Computed values

## Ni3SO6 in R3, rhombohedral
MACE-MPA-0 (machine-learned potential) results
remark: not the ground state
lowest optical phonon frequency at Γ (imaginary shown as negative): 178.6 cm-1

## Ca2N in R-3m, rhombohedral
PBE+D3 results
mean atomic volume: 23.8 Å³/atom
measured: volume = 24.02 Å³/atom (298 K, diffraction)